Computed values

At the DFT (PBEsol) level, Fe14CoNi in Cmmm shows a cell length a of 5.592 Å, a b of 7.924 Å, a lattice parameter c of 7.910 Å, a calculated density of 8.523 g cm⁻³, an average nearest-neighbor distance of 2.416 Å and a shortest Co–neighbor distance in the first coordination shell of 2.406 Å.

At the PBE+U level, MnGa2As3O12 in C2 shows a cell length a of 8.997 Å, a b of 5.097 Å, a lattice parameter c of 11.86 Å and an interaxial angle β in the conventional cell of 90.10 °.

At the DFT (PBEsol) level, Sr2NbTiO6 in P4/mmm (+1.5% biaxial strain in the (110) plane) shows a cell length a of 3.971 Å, a lattice parameter c of 8.035 Å, a calculated density of 5.401 g cm⁻³, an average nearest-neighbor distance of 2.138 Å, a shortest O–neighbor distance in the first coordination shell of 1.986 Å and a first-shell O bond distance (max.) of 2.017 Å.

According to DFT (PBEsol), 14H-SiC (at 2.5 GPa) has a cell length a of 3.067 Å, a lattice parameter c of 35.11 Å, a calculated density of 3.258 g cm⁻³, an average nearest-neighbor distance of 1.878 Å, a shortest C–neighbor distance in the first coordination shell of 1.877 Å and a first-shell C bond distance (max.) of 1.886 Å. When SiC (6H, P63mc) at ambient pressure is measured, the density is 3.211 g/cm³ (theoretical full density). When SiC (P3m1) at ambient pressure is measured, a = 3.08, c = 35.277 Å (diffraction).

According to DFT (PBE), Li7VAs4 in C2/c has a cell length a of 13.35 Å, a b of 6.048 Å, a lattice parameter c of 11.98 Å and an interaxial angle β in the conventional cell of 116.7 °.

According to DFT (PBEsol), Fe5Co3 in C2/m (-1.2% equibiaxial strain in (001)) has a cell length a of 4.798 Å, a b of 7.815 Å, a lattice parameter c of 4.679 Å, a calculated density of 8.768 g cm⁻³, an average nearest-neighbor distance of 2.396 Å and a shortest Fe–neighbor distance in the first coordination shell of 2.399 Å.

According to DFT (PBEsol), cubic SrSnO3 in Pm-3m has a cell length a of 4.066 Å, a calculated density of 6.283 g cm⁻³ and an average nearest-neighbor distance of 2.201 Å. As measured, SrSnO3 (orthorhombic, Pnma) has a density of 6.56 g/cm³ (powder, X-ray density).

At the DFT (PBE) level, MgCdTe2 in Cm shows a cell length a of 16.07 Å, a b of 9.280 Å, a lattice parameter c of 7.588 Å, a calculated density of 4.600 g cm⁻³, an average nearest-neighbor distance of 2.830 Å and an interaxial angle β in the conventional cell of 90.00 °.

At the DFT (PBEsol) level, HfZrN2 in P4/mmm shows a cell length a of 3.194 Å, a lattice parameter c of 13.60 Å, a calculated density of 10.69 g cm⁻³ and an average nearest-neighbor distance of 2.247 Å.

At the DFT-LDA level, SnSi2O6 in C2 (at 16 GPa) shows a cell length a of 7.389 Å, a b of 4.566 Å, a lattice parameter c of 5.340 Å, a calculated density of 5.080 g cm⁻³, an average nearest-neighbor distance of 1.643 Å and a shortest O–neighbor distance in the first coordination shell of 1.590 Å.

According to r2SCAN meta-GGA, Ba3WO6 in R-3 has a cell length a of 10.32 Å, a lattice parameter c of 12.04 Å, a calculated density of 6.208 g cm⁻³, an average nearest-neighbor distance of 2.152 Å, a shortest W–neighbor distance in the first coordination shell of 1.945 Å and a first-shell W bond distance (max.) of 1.952 Å.

At the r2SCAN meta-GGA level, TaWMo2 in P2/m (+1% equibiaxial strain in (001)) shows a cell length a of 2.802 Å, a b of 4.535 Å, a lattice parameter c of 5.256 Å, a calculated density of 14.07 g cm⁻³, an average nearest-neighbor distance of 2.747 Å and a shortest Mo–neighbor distance in the first coordination shell of 2.745 Å.

According to DFT-LDA, TiNbCu4 in F-43m has a cell length a of 6.748 Å, a calculated density of 8.537 g cm⁻³, an average nearest-neighbor distance of 2.522 Å, a shortest Ti–neighbor distance in the first coordination shell of 2.798 Å and a first-shell Ti bond distance (max.) of 2.922 Å.

According to DFT (PBEsol), GaAlB2N4 in Amm2 (+2% uniaxial deformation along [100]) has a cell length a of 2.861 Å, a b of 5.606 Å, a lattice parameter c of 8.295 Å, a calculated density of 4.353 g cm⁻³, an average nearest-neighbor distance of 1.697 Å and a shortest Ga–neighbor distance in the first coordination shell of 1.885 Å.

At the r²SCAN+D3(BJ) level, Mo2S3Se in P21/m shows a cell length a of 5.541 Å, a b of 3.201 Å, a lattice parameter c of 12.55 Å, a calculated density of 5.475 g cm⁻³, an average nearest-neighbor distance of 2.419 Å and an interaxial angle β in the conventional cell of 90.40 °.

According to r2SCAN meta-GGA, Hf4Sn2SiGeO16 in P-4m2 has a cell length a of 6.689 Å, a lattice parameter c of 6.460 Å, a calculated density of 7.516 g cm⁻³, an average nearest-neighbor distance of 1.857 Å, a shortest Ge–neighbor distance in the first coordination shell of 1.757 Å and a first-shell Ge bond distance (max.) of 1.757 Å.